First-principles data

| Crystal | Symmetry | Case | measured | Theory | Volume [Å³/atom] |
|---|---|---|---|---|---|
| trigonal SiP4Se7 | #164 | - | - | DFT-LDA | 19.5 |
| cubic Ta6PdPt | #200 | -1.6% uniaxial strain along [111] | - | SevenNet-0 (machine-learned potential) | 17.6 |
| monoclinic PbMgSe2 | #8 | - | - | DFT (PBEsol) | 24.4 |
| hexagonal CsNiF3 | P63/mmc | spins ferromagnetic | CsNiF3 (P63/mmc): volume = 17.60 Å³/atom (diffraction) | DFT (PBEsol) | 17.2 |
| tetragonal Mn3FeAl4 | #123 | -4.5% uniaxial strain along [001] | - | DFT (PBEsol) | 12.1 |
| tetragonal PbSnZnSe3 | #107 | - | - | DFT (PBEsol) | 25.0 |
| triclinic C5H12Cl2N4OZn | #2 | at 1.5 GPa | C5H12Cl2N4OZn (P-1) at ambient pressure: volume = 11.14 Å³/atom (100 K, diffraction) | DFT-LDA | 8.8 |
| trigonal Pb2SnSSe2 | #164 | - | - | r2SCAN meta-GGA | 27.8 |